Computed values

damiaoite (PtIn2); DFT-r2SCAN (remark: doubtful: two programs disagree under PBEsol); lattice parameter along the a axis 6.409 Å; mass per unit volume 10.72 g/cc [experiment: a = 6.364 Å (diffraction), density 10.94 g/cm³ (damiaoite)]
Na2AcBiSe4 (P2/m); DFT-PBEsol; atomic volume 28.0 Å³ per atom
LaScAuSi2 (I-4m2); PET-MAD-S 1.6 (machine-learned potential); G_VRH 45.05 GPa; E_VRH 114.5 GPa; c11 147.5 GPa; c12 59.17 GPa; c13 52.15 GPa; c33 129.3 GPa
TaNb3Ni2 (Amm2), -1.6% biaxial strain in the (100) plane; DFT-r2SCAN; DOS within ~0.2 eV of E_F 0.800 states/eV per atom; strain energy per atom 4.057 meV atom⁻¹; mean in-plane normal stress in the tension-positive convention -2.306 GPa
Pb2AlNbO6 (P4/mmm); DFT-HSE06; calculated direct gap E_g,dir 1.818 eV; hole eff. mass (directional harmonic avg.) 0.460 mₑ
CaMnSe2O8 (C2/m), in the CaMnS2O8 lattice; r2SCAN0; calculated energy band gap 5.25 eV
Sn6SiC (P3m1); PET-OMat-S (machine-learned potential); atomic volume 29.2 Å³ per atom
ThNBr (P4/nmm); DFT-PBEsol (remark: doubtful: it relaxed to a cell whose proportions differ from the given one's by over 8%); min. optical phonon freq. at Γ (imag. as negative) 78.18 cm⁻¹
CrNiO3 (R-3); CHGNet 0.3.0 (machine-learned potential); c44 46.49 GPa; Hill-averaged Poisson ratio 0.359; v_L (polycrystal) 5.866 km s⁻¹; v_t (polycrystal) 2.753 km s⁻¹; Debye temperature derived from elastic moduli 428.9 K
Ca2Cu2BiAs (P-6m2); HISS (remark: doubtful); calculated energy band gap 0.42 eV
idealized high-cristobalite GaPO4; WC; formation energy from the elements -1.89 eV/atom [experiment: GaPO4 (trigonal, P3121): formation enthalpy -1413 kJ/mol]
KAgCl2 (P-4m2); DFT-r2SCAN (remark: doubtful); min. optical phonon freq. at Γ (imag. as negative) 39.67 cm⁻¹
Zr4PdZn (Cmmm); DFT-r2SCAN; mass per unit volume 7.332 g/cc; mean distance to the closest neighbouring atom 2.922 Å; lattice parameter along the a axis 4.571 Å; cell length b 11.58 Å; c 4.594 Å; mean bond length between the Zn site and its 12 nearest neighbours 3.031 Å
Ga2PAs (R-3m); DFT-PBEsol; calculated direct gap E_g,dir 0.832 eV [experiment: GaP0.5As0.5 (alloy, F-43m): smallest direct gap 2.04 eV (polycrystal, 1e+17 carriers per cm³, 300 K, electroreflectance)]
In4BP4Sb (R3m), 3 GPa; DFT-r2SCAN; atomic volume 23.7 Å³ per atom
L21 TiCo2Al, uniaxially strained by -1% along [110]; vdW-DF-cx; calculated energy band gap 0.00 eV